Simulation summary

Calculations on a (111)-cut slab of gold (Au) (around 7 angstroms thick, outermost gold swapped out for iron) with revPBE yield a net spin moment of 2.06 μB/atom.
With SevenNet-l3i5 (machine-learned potential), we obtain for a two-dimensional (2D) nanosheet of W<sub>2</sub>TaMoSe<sub>8</sub> a formation energy per atom of -0.66 eV atom⁻¹.
Calculations on TiSiC<sub>2</sub> (P3m1) with r²SCAN+D3(BJ)-ATM yield a calculated largest gap near E<sub>F</sub> of 1.393 eV and a calculated energy separation between the highest filled and lowest empty states of 1.393 eV.
With DFT (LDA), we obtain for the (001) face of MnP-type nickel monosilicide (11.2 Å thick) an electronic DOS in a window of about ±0.2 eV centered on the Fermi energy of 0.400 states/eV per atom.
With SCAN, we obtain for the (100) face of AgCuAs2Te2 (Pmn2_1) (8.7 Å thin film) (remark: doubtful: it includes the strain energy of another functional's geometry) a surface energy per unit area of 0.32 J/m².
Calculations on β-cobalt monoaluminide with WC yield an atomic volume of 11.4 Å^3/atom.
With rev-vdW-DF2, we obtain for the point defect Te<sub>Se</sub> in TaMoS<sub>2</sub>Se<sub>2</sub> (P-6m2) (site fraction 1/8) an energy of substitution of 0.77 eV.
Calculations on the point defect Si<sub>As</sub> (site 4 of 6) in In<sub>5</sub>AlAs<sub>6</sub> (P1) (site fraction 1/12) with DFT (r2SCAN) yield an energy of substitution of 1.87 eV.
With DFT-PBE, we obtain for double perovskite barium yttrium tantalate (Fm-3m) a cell parameter a of 8.527 Å. Experimentally, it has a = 8.42 Å (laboratory powder X-ray diffraction).
Calculations on a two-dimensional (2D) nanosheet of VSeTe (P-3m1) (3L) with rev-vdW-DF2 yield a N(E<sub>F</sub>) of 0.232 states/eV per atom, a spin polarisation near the Fermi level of -28.52 % and a maximum local spin moment of 0.893 μ_B.
With HSE06@PBE, we obtain for a two-dimensional (2D) nanosheet of 2H-stannic sulfide (1-layer slab) an E<sub>vac</sub> − E<sub>VBM</sub> of 7.32 eV. Experimentally, SnS2 (P-3m1) has an ionisation energy of 6.44 eV (single crystal, 300 K, slight surface contamination, possible band bending, XPS).
With DFT-PBE, we obtain for the neutral point defect v<sub>Ru</sub> (site 1 of 3) in Ru<sub>5</sub>Pt (P-6m2) (+1.5% biaxial strain in the (0001) plane, 24-atom supercell) an electronic DOS in a window of about ±0.4 eV centered on the Fermi energy of 1.079 states/eV per atom.